rev-vdW-DF2 gives InGaO2 (P4mm) a cell volume per atom of 16.3 A^3/atom.

PBE predicts that ordered Zr<sub>0.5</sub>Ti<sub>2.5</sub>N<sub>2</sub>O<sub>3</sub> (Cm) (+1% biaxial strain in the (001) plane) has a cell volume per atom of 12.3 A^3/atom.

PBE+D3(BJ) predicts that kochkarite (PbBi<sub>4</sub>Te<sub>7</sub>) (-1.5% biaxial strain in the (0001) plane) has a cell volume per atom of 32.9 A^3/atom.

MACE-MPA-0 (machine-learned potential) predicts that ordered Ba<sub>0.5</sub>Sr<sub>0.5</sub>RuO<sub>3</sub> (Amm2) (+3% uniaxial strain along [100]) has a cell volume per atom of 13.3 A^3/atom.

r2SCAN gives InGa<sub>5</sub>As<sub>2</sub>Sb<sub>4</sub> (P3m1) a cell volume per atom of 27.8 A^3/atom.

r2SCAN gives Ag3Ni2In (P-6m2) (+1% biaxial strain in the (0001) plane) a cell volume per atom of 16.0 A^3/atom.

EAM (force field) predicts that Pt<sub>3</sub>Fe (C2/m) (remark: not the ground state) has a cell volume per atom of 13.9 A^3/atom. Experiment gives Pt3Fe (Pm-3m) a volume of 14.42 Å³/atom (diffraction).

PBE+D3(BJ) predicts that antimony tritelluride (R-3m) has a cell volume per atom of 31.2 A^3/atom. Measurements on it find a volume of 31.24 Å³/atom (diffraction).

PBEsol gives Mg<sub>2</sub>TiGeO<sub>6</sub> (R3) (+0.8% uniaxial strain along [0001]) a cell volume per atom of 10.0 A^3/atom.

PET-OMat-S+D3(BJ) (machine-learned potential) predicts that ordered W<sub>0.5</sub>Mo<sub>0.5</sub>SSe (P-6m2) has a cell volume per atom of 18.6 A^3/atom.

MACE-MPA-0 (machine-learned potential) predicts that alpha-caesium perrhenate has a cell volume per atom of 24.1 A^3/atom.

r2SCAN predicts that rock-salt CaO (Fm-3m) has a cell volume per atom of 13.9 A^3/atom. Experimentally, CaO (Fm-3m) has a volume of 13.97 Å³/atom (293 K, diffraction).

PBEsol predicts that KFe<sub>2</sub>As<sub>2</sub> (I4/mmm) has a cell volume per atom of 18.9 A^3/atom.

PET-OMat-S (machine-learned potential) predicts that Zn6SeS2Te3 (P31m) (+1.6% biaxial strain in the (0001) plane) has a cell volume per atom of 26.0 A^3/atom.

PBEsol gives CuAlF<sub>4</sub> (Cmmm) (at 1 GPa) a cell volume per atom of 11.8 A^3/atom.

PBEsol gives RbK5Cl6 (C2/m) (+2.25% biaxial strain in the (100) plane) a cell volume per atom of 31.9 A^3/atom.

MACE-MPA-0 (machine-learned potential) gives ZrSe2 (I41/amd) a cell volume per atom of 27.6 A^3/atom.

PET-MAD-S 1.6 (machine-learned potential) gives HgGeN2 (P3m1) a cell volume per atom of 13.8 A^3/atom.

r2SCAN+rVV10 gives Ca<sub>2</sub>BiTaO<sub>6</sub> (P4/mmm) a cell volume per atom of 14.7 A^3/atom.

optB88-vdW predicts that TiCoCl<sub>6</sub> (R3) has a cell volume per atom of 21.4 A^3/atom.

PET-OMat-S+D3(BJ) (machine-learned potential) gives aluminum orthoarsenate (I-4) (-3% uniaxial strain along [001]) a cell volume per atom of 16.0 A^3/atom. In experiments on unstrained AlAsO4 (P3121), the volume is 13.68 Å³/atom (diffraction).

LAK predicts that trizinc diarsenide (Pn-3m) (at 1.5 GPa) has a cell volume per atom of 20.4 A^3/atom. In the lab, Zn3As2 (Pn-3m) at ambient pressure shows a volume of 19.61 Å³/atom (diffraction).

PBE gives Sc2CoRuO6 (C2/m) a cell volume per atom of 11.0 A^3/atom.

MACE-MPA-0 (machine-learned potential) predicts that InGa2AlO6 (R3) has a cell volume per atom of 10.4 A^3/atom.